Computed values

Q: What does MACE-MPA-0 (machine-learned potential) give for Pt2RbS3 (R-3m)?
A: The polycrystalline shear modulus in the Voigt-Reuss-Hill approximation is 12.88 GPa, the Young's modulus (Voigt–Reuss–Hill average) is 33.79 GPa, the C11 is 82.25 GPa, the C12 is 25.47 GPa, the C13 is 18.33 GPa and the C33 is 26.31 GPa.

Task: estimate the MACE-MPA-0 (machine-learned potential) result for HfLi5NAs2 (P4/mmm).
Answer: polycrystalline shear modulus in the Voigt-Reuss-Hill approximation 48.70 GPa, Young's modulus (Voigt–Reuss–Hill average) 119.8 GPa, C11 147.6 GPa, C12 25.05 GPa, C13 29.65 GPa and C33 212.3 GPa

Task: estimate the SevenNet-l3i5 (machine-learned potential) result for LiAlSn2O6 (R3).
Answer: polycrystalline shear modulus in the Voigt-Reuss-Hill approximation 77.06 GPa, Young's modulus (Voigt–Reuss–Hill average) 195.9 GPa, C11 267.6 GPa, C12 107.7 GPa, C13 74.48 GPa and C33 241.7 GPa

Task: estimate the SevenNet-0 (machine-learned potential) result for ordered Sn0.5Ge0.5 (P6_3mc).
Answer: polycrystalline shear modulus in the Voigt-Reuss-Hill approximation 11.98 GPa, Young's modulus (Voigt–Reuss–Hill average) 32.76 GPa, C11 57.23 GPa, C12 32.67 GPa, C13 32.97 GPa and C33 58.57 GPa

Task: estimate the SevenNet-0 (machine-learned potential) result for Sn2Ni3Sb2 (Cm).
Answer: polycrystalline shear modulus in the Voigt-Reuss-Hill approximation 16.68 GPa and Young's modulus (Voigt–Reuss–Hill average) 47.08 GPa

Q: What does SevenNet-l3i5+D3(BJ) (machine-learned potential) give for NaSbSe2 (R-3m) (in the unit cell of NaAsSe2)?
A: The polycrystalline shear modulus in the Voigt-Reuss-Hill approximation is 23.09 GPa, the Young's modulus (Voigt–Reuss–Hill average) is 62.06 GPa, the C11 is 107.4 GPa, the C12 is 53.28 GPa, the C13 is 48.99 GPa and the C33 is 84.08 GPa.

Task: estimate the PBEsol result for InGaN2 (P3m1).
Answer: polycrystalline shear modulus in the Voigt-Reuss-Hill approximation 71.28 GPa, Young's modulus (Voigt–Reuss–Hill average) 185.2 GPa, C11 248.1 GPa, C12 105.7 GPa and C13 91.77 GPa

Q: What does PET-OMat-S (machine-learned potential) give for PtMnTe2 (P-3m1)?
A: The polycrystalline shear modulus in the Voigt-Reuss-Hill approximation is 14.23 GPa, the Young's modulus (Voigt–Reuss–Hill average) is 40.31 GPa, the C11 is 106.5 GPa, the C12 is 76.28 GPa, the C13 is 63.95 GPa and the C33 is 101.5 GPa.

Q: What does PET-OMat-S (machine-learned potential) give for HfTa2TiO8 (Cmm2)?
A: The polycrystalline shear modulus in the Voigt-Reuss-Hill approximation is 86.08 GPa and the Young's modulus (Voigt–Reuss–Hill average) is 226.8 GPa.

Q: What does MACE-MPA-0 (machine-learned potential) give for Al9Ni (P-6m2)?
A: The polycrystalline shear modulus in the Voigt-Reuss-Hill approximation is 19.34 GPa, the Young's modulus (Voigt–Reuss–Hill average) is 53.77 GPa, the C11 is 121.1 GPa, the C12 is 70.19 GPa, the C13 is 57.25 GPa and the C33 is 121.8 GPa.

Q: What does Stillinger-Weber (force field) give for GaN?
A: The polycrystalline shear modulus in the Voigt-Reuss-Hill approximation is 105.7 GPa, the Young's modulus (Voigt–Reuss–Hill average) is 270.8 GPa, the C11 is 353.4 GPa, the C12 is 140.0 GPa, the C13 is 124.0 GPa and the C33 is 369.5 GPa.
Experiment gives it a shear modulus of 118 GPa, a Young's modulus of 294 GPa, a C11 of 390 GPa (wurtzite), a C12 of 145 GPa (wurtzite), a C13 of 106 GPa (wurtzite) and a C33 of 398 GPa (single crystal, 300 K).

Q: What does PBEsol give for Hg4S3Se (P3m1) (on the lattice of Cd4S3Se)?
A: The polycrystalline shear modulus in the Voigt-Reuss-Hill approximation is 13.62 GPa, the Young's modulus (Voigt–Reuss–Hill average) is 38.19 GPa, the C11 is 84.57 GPa, the C12 is 59.23 GPa, the C13 is 50.45 GPa and the C33 is 95.90 GPa.